First-principles data

Crystal	Symmetry	System	Functional	Remark	Result	measured
Ga3Al3O8	Cm	-	r2SCAN	-	modulus of rigidity 61.6 GPa; modulus of elasticity in tension 162 GPa	-
LiTiWO4	P4122	-	r2SCAN+U with independent particles and r2SCAN+U's gap, where absorption reaches 1 per μm	by direct transitions alone, 0.02 eV above the indirect gap	photon energy at which the absorption coefficient reaches 1 μm⁻¹ 1.77 eV	-
GeIn<sub>2</sub>N<sub>4</sub>Zn	#121	temperature: 300, grain: 20	Boltzmann equation in PET-MAD, on a structure that the potential relaxed and DFT didn't	-	directionally averaged lattice contribution to the thermal conductivity at 300 K (MLFF + BTE) 42.90 W/m-K; largest principal value of the lattice thermal conductivity tensor at 300 K (machine learning interatomic potential, phonon BTE) 43.76 W/m-K; phonon thermal conductivity κ<sub>ph</sub> in the direction where it is lowest, from the Boltzmann equation with an ML potential at 300 K 42.48 W/m-K; MLIP-based Boltzmann-transport lattice thermal conductivity anisotropy (highest/lowest direction) at 300 K 1.03; direction-averaged LTC in the isotopically pure limit at 300 K (MLP-based phonon BTE) 44.36 W/m-K; average fractional linewidth Γ/ω at T = 300 K from the phonon BTE with an ML potential 0.80 %	-
AlSb<sub>2</sub>Ta<sub>5</sub>	#140	-	r2SCAN+rVV10	-	net magnetic moment μ 0.00 μ_B/atom	-
FeNi<sub>3</sub>	#194	-	r2SCAN	-	largest site-resolved magnetic moment 3.17 Bohr magnetons; saturation magnetisation μ_0M_s 1.41 T; unsigned degree of spin polarisation at E<sub>F</sub> 60 %; energy change from FM to the most stable non-FM ordering 87 meV per magnetic atom	FeNi3 (Cu3Au (L1_2) type, ordered, Pm-3m): saturation magnetisation = 1.265 T (298 K); FeNi3 (Pm-3m): ordered moment = 3 μB (for Fe, ordered alloy, approximate value, neutron scattering)
P<sub>2</sub>Pd<sub>3</sub>S<sub>2</sub>Se<sub>6</sub>	#164	-	r2SCAN+rVV10	-	modulus of rigidity 10 GPa; modulus of elasticity in tension 25 GPa	-
La<sub>2</sub>O<sub>6</sub>W	#159	-	r2SCANh	-	theoretical energy band gap 4.36 eV	-
BeRu<sub>2</sub>Si	#225	-	time-dependent r2SCAN	-	TDDFT principal electron energy-loss peak position 25.6 eV	-
SnMoO4	C2/c	-	r2SCAN+U	-	volume per atom 15.2 Å³/atom	-
1T-MoTe2	P-3m1	-	vdW-DF-cx	-	volume per atom 24.9 Å³/atom	MoTe2 (P63/mmc): volume = 24.96 Å³/atom (diffraction)
CuFeNiPt	#47	-	r2SCAN	-	largest site-resolved magnetic moment 3.33 Bohr magnetons; saturation magnetisation μ_0M_s 1.03 T; unsigned degree of spin polarisation at E<sub>F</sub> 62 %; energy change from FM to the most stable non-FM ordering 15 meV per magnetic atom	-
LaPt<sub>2</sub>Si<sub>2</sub>	#139	-	r2SCAN	-	theoretical energy band gap 0.00 eV	LaPt2Si2 (CaBe2Ge2 type, P4/nmm): band gap = 0 eV (a metal, no gap)
GaHfN2	P3m1	-	r2SCAN+rVV10	-	bulk elastic modulus 189 GPa	-
NaBa4Al2B8O18Cl3	P42nm	-	r2SCAN	-	highest longitudinal piezoelectric stress constant 0.33 C m⁻²; piezoelectric charge coefficient d<sub>33</sub> along the direction of its maximum 2.6 pC/N; piezoelectric voltage coefficient g<sub>33</sub> along the direction of its maximum 42.3 mV m/N; maximum shear piezoelectric coefficient 2.7 pC/N; hydrostatic piezoelectric charge coefficient 1.5 pC/N; maximum thickness-mode coupling k_t² for longitudinal bulk acoustic waves 1.3 %	-
GaO<sub>4</sub>V	#63	carriers: holes	PBEsol, with HSE06's band energies	-	μ<sub>h</sub> (best axis, full matrix elements) 21 cm²/(V s); hole mobility weighted by the density-of-states effective mass to the power 3/2 38 cm²/(V s); τ<sub>m</sub> (holes) 15 fs; abs(S) at n<sub>h</sub> = 10¹⁸ cm⁻³ (same model) 520 μV/K; acoustic-phonon share of the inverse hole mobility 1/μ<sub>h</sub> (nearest 5%) 5 %; m*<sub>DOS</sub>,h (HSE06 bands) 1.89 m₀	-
Cu<sub>2</sub>O	#224	-	r2SCAN+U	-	bulk elastic modulus 120 GPa	bulk modulus = 110 GPa (cuprite, low-temperature limit)
Mo<sub>3</sub>O<sub>6</sub>W	#1	-	r2SCAN+U	-	volume per atom 12.0 Å³/atom	-
IrSnTi	#216	-	r2SCAN	-	volume per atom 19.6 Å³/atom	-
O<sub>2</sub>V	#87	-	r2SCAN+U	-	ΔH<sub>f</sub> -2.38 eV atom⁻¹	V2O4 (α, P21/c): formation enthalpy = -341.1 kcal/mol (298 K)
HfO<sub>4</sub>Ti	#88	-	DD-r2SCANH with spin-orbit coupling	-	theoretical energy band gap 5.45 eV	HfO4Ti (orthorhombic, Pbcn): optical gap = 3.42 eV (nanostructure, nanocrystalline sputtered film, allowed indirect transition, optical transmission)
Cs2PbMgTe4	Fddd	-	HSE06	-	theoretical minimum direct band gap 1.17 eV; bandgap calculated with spin–orbit coupling (SOC) 1.10 eV	-
BOY<sub>3</sub>	#12	-	PBEsol	-	net magnetic moment μ 0.00 μ_B/atom	-
Ag<sub>4</sub>CdSi<sub>2</sub>Te<sub>7</sub>	#5	-	r2SCAN	-	bulk elastic modulus 44 GPa	-
GdNbO<sub>3</sub>(120) surface	#29	-	r2SCAN	-	γ<sub>surf</sub> 1.69 J m-2	-
LaVO4	P21/c	-	HSE06	-	theoretical energy band gap 5.15 eV	band gap = 3.5 eV (monoclinic monazite, powder)
OsPtSb<sub>2</sub>Zr<sub>2</sub>	#115	-	PBEsol	-	density 10.69 g/cm^3; E<sub>hull</sub> (compound itself excluded from the hull) -77 meV atom⁻¹	-
Al<sub>2</sub>MgO<sub>4</sub> spinel	-	-	DD-r2SCANH	-	theoretical energy band gap 9.29 eV	-
Nd3GeS2	Immm	-	r2SCAN	-	density 6.19 g/cm^3; E<sub>hull</sub> (compound itself excluded from the hull) -7 meV atom⁻¹; density of states at the Fermi energy 0.28 per eV per atom	-
CsSnSb	Pnma	temperature: 300	Boltzmann equation in r2SCAN	-	mean relative phonon linewidth at 300 K (BTE, r2SCAN) 8.64 %	-
La3Cu3BiSb3	C2	(010) surface	r2SCAN	may be polar	γ<sub>surf</sub> 1.02 J m-2	-
Na<sub>3</sub>O<sub>7</sub>W<sub>2</sub>	#136	-	r2SCAN+rVV10	-	width of the transparency window above the lowest plasmon 2.10 eV; hyperbolic bandwidth 0.75 eV; C* value in CIELAB colour space 13; lightness L* 32; a* (CIE 1976 L*a*b*) 1; b* -13	-
CuK<sub>3</sub>Si<sub>2</sub>Sn<sub>2</sub>	#59	-	HSE06	-	volume per atom 33.0 Å³/atom	-